GGA-PBEsol gives PbSi3CGe3 (space group Pmm2) (in the SnSi3CGe3 lattice) a computed band gap E_g of 0.0 eV. r2SCAN+D3(BJ) predicts that B6N5P (space group P-6m2) has a harmonic average of the effective mass of holes over crystal directions of 0.084 m₀. GGA-PBE predicts that Zn5HgSe2Te4 (space group P3m1) (on the lattice of Cd5HgSe2Te4) has a mean nearest-neighbour (NN) spacing of 2.752 Å and an average distance from the Zn site to its 4 nearest neighbors of 2.786 Å. GGA-PBEsol predicts that Mg3Cd5O8 (space group P3m1) has a volume per atom of 15 Å³ per atom. PET-OMAD-S+D3(BJ) (machine-learned potential) gives ScGa2AlN4 (space group Pm) an E_form of -1.1 eV per atom. PET-MAD-S 1.6 (machine-learned potential) gives SrIrCd4 (space group Pmma) (-1.5% isotropic strain within the (001) plane) a volume per atom of 23 Å³ per atom. r²SCAN predicts that rocksalt MgS (strained +3.6% in shear between [001] and [110]) has a computed E_g (direct) of 4.446 eV. GGA-PBE predicts that YTaAg2Cu8 (space group R3m) (-2% isotropic strain within the (0001) plane) has a mean density of states in a window of roughly ±0.4 eV centred on E_F of 0.433 states/eV per atom, an energy relative to the unstrained structure of 9.413 meV per atom and a half-trace of the in-plane stress tensor (compression negative) of -5.151 GPa. MACE-MPA-0 (machine-learned potential) gives YSiGeNbSe8 (space group I-4m2) (remark: without LO-TO splitting) a highest Γ-point phonon frequency of 390 cm⁻¹. r²SCAN predicts that Cr2AgO4 (space group Fd-3m) has a net spin moment of 0.7 μB per atom. rigid-ion Morse (force field) predicts that alpha-quartz GeO2 (space group P3221) has a VRH shear modulus G of 21.46 GPa, a Hill Young's modulus E_H of 37.60 GPa, an elastic constant C11 of 49.76 GPa, an elastic constant C12 of -10.90 GPa, an elastic constant C13 of -6.00 GPa and an elastic constant C33 of 37.13 GPa. In the lab, it shows a C11 of 68.1 GPa (single crystal, Brillouin scattering), a C12 of 25.1 GPa (single crystal, Brillouin scattering), a C13 of 32 GPa (single crystal, Brillouin scattering) and a C33 of 118.8 GPa (single crystal, Brillouin scattering). In the lab, GeO2 (amorphous, vitreous) shows a Young's modulus of 43.3 GPa (298 K). In the lab, GeO2 (rutile structure, P42/mnm) shows a shear modulus of 150.8 GPa (298 K, isotropic average). GW (G0W0 from PBE) predicts that InGaAl2O6 (space group R3) has a computed band gap E_g of 5.2 eV. PET-OMAD-S (machine-learned potential) predicts that SiGe (space group Imm2) (-1.5% isotropic strain within the (100) plane) (remark: without LO-TO splitting) has a highest Γ-point phonon frequency of 491 cm⁻¹. Experimentally, Si0.5Ge0.5 (diamond-type random alloy, Fd-3m) has a highest zone-centre phonon of 490 cm⁻¹ (film, 300 K, Raman scattering). GLLB-SC gives CsKH6SnO6 (space group R3) (+3% biaxial strain in the (0001) plane) an electron band mass of 0.53 m₀. PET-OMAD-S (machine-learned potential) gives NbP (space group P-6m2) a volume per atom of 16 Å³ per atom. GGA-PBEsol predicts that ZnV2O6 (space group C2) (at a pressure of 20 GPa) has a volume per atom of 10 Å³ per atom. In experiments on ZnV2O6 (C2) at ambient pressure, the volume is 11.07 Å³/atom (diffraction).